Computed values

hybrid DFT (HSE06) predicts that LiRuF4 (Cmmm) has a calculated band gap of 2.70 eV.

DFT (r2SCAN) gives NaLu2PS2 (P-3m1) a calculated band gap of 0.96 eV.

r²SCAN+U gives Cs3Co4O8 (P1) a calculated band gap of 1.15 eV.

DFT-PBE predicts that HgIn2S4 thiospinel has a calculated band gap of 0.32 eV. When it is measured, the band gap is 2.0 eV (spinel).

hybrid DFT (HSE06) predicts that CsY2F7 (Cmmm) has a calculated band gap of 8.82 eV.

r²SCAN+rVV10 gives Cs3V2Cl9 (P-3m1) a calculated band gap of 0.83 eV.

r²SCAN+rVV10 predicts that CaMnO3 (R-3) has a calculated band gap of 2.54 eV. When CaMnO3 (Pnma) is measured, the optical gap is 1.55 eV (at room temperature, from the onset of optical conductivity).

hybrid DFT (HSE06) predicts that RbKBe2As2 (P-3m1) has a calculated band gap of 1.56 eV.

hybrid DFT (HSE06) predicts that BaSeS (P213) has a calculated band gap of 2.99 eV.

r²SCAN+rVV10 predicts that Hf3TeSe5 (Cm) has a calculated band gap of 0.49 eV.

DFT (r2SCAN) predicts that BaPbCu2F8 (I422) has a calculated band gap of 2.34 eV.

DFT (r2SCAN) predicts that Mg2ScOsO6 (C2/m) has a calculated band gap of 1.24 eV.

r²SCAN+rVV10 predicts that Lu2ZnP2S (R3m) has a calculated band gap of 0.33 eV.

hybrid DFT (HSE06) gives vacancy-ordered double perovskite Cs2ZrCl6 a calculated band gap of 4.95 eV. Experimentally, Cs2ZrCl6 (Fm-3m) has an optical gap of 4.77 eV (nanostructure, UV-visible absorption onset).

hybrid DFT (HSE06) predicts that K7As3 (Amm2) has a calculated band gap of 0.66 eV.

DFT (r2SCAN) predicts that LiNiPd2 (P4mm) has a calculated band gap of 0.00 eV.

hybrid DFT (HSE06) predicts that Ba2TcO4 (Pbam) has a calculated band gap of 2.49 eV.

DFT (r2SCAN) gives Ca2PdWO6 (P2_1/c) a calculated band gap of 1.15 eV.

hybrid DFT (HSE06) gives Cs2PbMo2O8 (P-3m1) a calculated band gap of 4.93 eV.

hybrid DFT (HSE06) predicts that Mg(BrO3)2 (P2_1) has a calculated band gap of 5.98 eV.

DFT (r2SCAN) predicts that BaZnSi (P6_3/mmc) has a calculated band gap of 0.00 eV.

DFT (r2SCAN) gives AgUF6 (P42/mcm) a calculated band gap of 1.15 eV.

DFT (r2SCAN) predicts that Sm5CuBi3 (Pnma) (remark: 4f levels left out) has a calculated band gap of 0.00 eV.

hybrid DFT (HSE06) predicts that CsZnSb (P6_3/mmc) has a calculated band gap of 1.12 eV.

PBE0 predicts that CoO(OH) (Pmn2_1) has a calculated band gap of 4.14 eV.

an optimally tuned hybrid with spin-orbit coupling predicts that BaCd(CO3)2 (R-3c) has a calculated band gap of 7.24 eV.

hybrid DFT (HSE06) predicts that Li3As (Fm-3m) has a calculated band gap of 1.78 eV.

r²SCAN+U gives Sr2FeSiO6 (Fm-3m) a calculated band gap of 0.00 eV.

hybrid DFT (HSE06) gives La2SeF4 (R-3m) a calculated band gap of 4.30 eV.

DFT (r2SCAN) predicts that CsKMn3S4 (C2/m) has a calculated band gap of 2.26 eV.

GW (G₀W₀@HSE06) gives K2PH2 (Imm2) (start: HSE06) a calculated band gap of 2.99 eV.

DFT-PBE gives PbCl2-type LaHO a calculated band gap of 3.46 eV.